Simulation summary

* Ti₂Ni (Fm3̄m, #225): DFT-PBE lowest Γ-point phonon frequency excluding acoustic modes (imaginary reported as negative) 218.6 1/cm
* Mo₂NbTi (Imm2, #44), uniaxially strained by -0.8% along [100]: DFT-r2SCAN a-axis lattice constant 3.162 Å, unit-cell parameter b 4.470 Å, lattice parameter c 9.208 Å, density 8.488 g/cc, average nearest-neighbor distance 2.708 Å, d_min(Ti–first shell) 2.740 Å
* zinc-blende ZnS (F4̄3m, #216), +1.5% shear deformation between [001] and [110]: DFT-PBEsol average nearest-neighbor distance 2.316 Å, d_min(S–first shell) 2.316 Å, longest S–neighbour distance in the first coordination sphere 2.325 Å
* CuY₂KS₄ (Cmcm, #63): r2SCAN+rVV10 cell volume per atom 22.4 Å3/atom; vs measured: volume = 22.50 Å³/atom (diffraction)
* VMo₂WS₈ (P3m1, #156): PBE+D3(BJ) enthalpy of formation -0.99 eV per atom
* AlGaP₂ (P4̄m2, #115), uniaxially strained by +1.5% along [100]: DFT-PBE lowest Γ-point phonon frequency excluding acoustic modes (imaginary reported as negative) 123.4 1/cm
* Ni₈NbTa₃ (P3m1, #156): DFT-PBEsol cell volume per atom 12.5 Å3/atom
* GaScYN₃ (P3m1, #156), uniaxially strained by -1% along [112̄0]: DFT-HSE06 calculated lowest direct bandgap 2.831 eV
* ZrHfN₂ (Amm2, #38): DFT-PBEsol cell volume per atom 11.6 Å3/atom
* Ga₂InN₂Sb (Imm2, #44), ε_biax = +2% in the (001) plane: DFT-PBEsol calculated bandgap energy 0.00 eV
* rock-salt NbC (Fm-3m): MS2 calculated bandgap energy 0.00 eV; vs measured: band gap = 0 eV (a metal, no gap)
* Cd₆SeSTe₄ (P3, #143), uniaxially strained by -2.4% along [11̄00]: DFT (LDA) cell volume per atom 30.2 Å3/atom